We ran HSE06@PBE on orthorhombic silicon(IV) selenide (+1.5% biaxial strain in (001), no Poisson relaxation) and found that its computed smallest direct gap is 2.914 eV. When ZrWO5 [Pm, monoclinic] ((001) plane strained biaxially by -1%) is calculated with PBE0@PBE, the computed smallest direct gap is 3.369 eV. We ran GW (G0W0 from PBEsol) on InGaAl2Se6 [Pm] and found that its computed smallest direct gap is 1.821 eV. When Cd2ZnTe3 [P3m1, trigonal] is calculated with LDA (VWN), the computed smallest direct gap is 0.513 eV. When HfGeTi2O8 [Pmm2, orthorhombic] is calculated with HSE06 hybrid DFT, the computed smallest direct gap is 3.873 eV. When NaNbO2S [P4/mmm, tetragonal] (under 20 GPa pressure) is calculated with GW (G0W0 from PBEsol), the computed smallest direct gap is 1.554 eV. When a sheet of GaTe is calculated with HSE06 hybrid DFT, the computed smallest direct gap is 2.777 eV. When 3R-molybdenum(IV) selenide [R3m, rhombohedral] ((0001) plane strained biaxially by -0.75%) is calculated with r2SCAN0, the computed smallest direct gap is 2.825 eV. In experiments on unstrained MoSe2 (P63/mmc), the smallest direct gap is 1.54 eV (spectroscopic ellipsometry). We ran HSE06@PBE on LiInSeTe [I212121] (+0.75% biaxial strain in the (001) plane) and found that its computed smallest direct gap is 2.134 eV. We ran r2SCAN+D4 on ordered CsO3I0.5Br0.5 [Cm, monoclinic] ((001) plane strained biaxially by -3%) and found that its computed smallest direct gap is 3.200 eV. When a nanosheet of SnS2 (stannic sulfide) is calculated with DFT (PBE), the computed smallest direct gap is 1.229 eV. When TiGeO4 [Cmmm] (+1% biaxial strain in the (010) plane) is calculated with GW (G0W0 from PBE), the computed smallest direct gap is 2.779 eV. We ran HSE06@PBE on MgS (magnesium monosulfide) [P63mc, hexagonal] (+2.4% biaxial strain in (0001), no Poisson relaxation) and found that its computed smallest direct gap is 4.293 eV. When CsAu3Se2 [P-3m1, trigonal] ((10-10) plane strained biaxially by -0.75%) is calculated with HSE06@PBE, the computed smallest direct gap is 2.423 eV. When Sn3SSe5 [P3m1, trigonal] ((0001) plane strained biaxially by -2%) is calculated with HSE06@PBE, the computed smallest direct gap is 1.403 eV. Measurements on unstrained Sn3SSe5 (alloy, P-3m1) find an optical gap of 1.41 eV (300 K, piezoreflectance). We ran HSE06@PBE on ordered Si0.5Ge0.5 [Ama2, orthorhombic] (uniaxial [010] strain of -1%) and found that its computed smallest direct gap is 0.908 eV. When a sheet of WMoSe4 is calculated with DFT (PBE), the computed smallest direct gap is 1.464 eV. We ran SCAN on ordered GaTe0.5Se0.5 [P-6m2, hexagonal] and found that its computed smallest direct gap is 0.338 eV. As measured, GaTe0.5Se0.5 (alloy, monoclinic, C2/m) has a band gap of 1.8 eV (nanostructure, photoluminescence). We ran DFT-LDA on Mg2Cd2ZnHgTe6 [C2, monoclinic] (+1% biaxial strain in (100), no Poisson relaxation) and found that its computed smallest direct gap is 0.816 eV. We ran rSCAN on Ba2ScNbO6 [P4/mmm, tetragonal] and found that its computed smallest direct gap is 0.928 eV. When GaAl2P3 [Imm2, orthorhombic] is calculated with PBE0@PBE, the computed smallest direct gap is 3.270 eV. When HfTiO4 [P21] is calculated with PBEsol+U, the computed smallest direct gap is 3.101 eV. We ran HSE03 on a sheet of WMoSe3Te and found that its computed smallest direct gap is 1.678 eV. When ordered Ge2.5Si0.5N4 [Pm, monoclinic] (under 10 GPa pressure) is calculated with HSE06@PBE, the computed smallest direct gap is 4.128 eV. When ZrCl4 [P2/c] is calculated with HSE03, the computed smallest direct gap is 4.614 eV. When ordered Sc0.5Al0.5N [P4/mmm, tetragonal] ((100) plane strained biaxially by -0.8%) is calculated with HSE06 hybrid DFT, the computed smallest direct gap is 1.752 eV. When ordered WSe1.75Te0.25 [P3m1, trigonal] ((0001) plane strained biaxially by -3%) is calculated with GFN1-xTB (tight binding), the computed smallest direct gap is 1.082 eV. We ran HSE06@PBE on InAlO3 [R3m] (+1.6% uniaxial strain along [0001], other dimensions held) and found that its computed smallest direct gap is 3.761 eV. When titanium(IV) oxide-II is calculated with DFT (PBEsol), the computed smallest direct gap is 2.677 eV. Experimentally, TiO2 (anatase, I41/amd) has a smallest direct gap of 3.5 eV. We ran PBE0 on hexagonal cadmium(II) telluride ((11-20) plane strained biaxially by +1%) and found that its computed smallest direct gap is 2.042 eV. Experiment gives CdTe (P63mc) a band gap of 1.47 eV (film, UV-Vis absorption). We ran DFT (PBEsol) on ordered Ga0.5Al0.5As0.5Sb0.5 [P3m1, trigonal] ((0001) plane strained biaxially by +2%) and found that its computed smallest direct gap is 0.192 eV. We ran GW (G0W0 from PBE) on cubic lanthanum aluminium oxide (uniaxial [110] strain of -2%) and found that its computed smallest direct gap is 4.725 eV. In the lab, unstrained LaAlO3 (R-3c) shows a band gap of 5.6 eV (single crystal, optical measurement).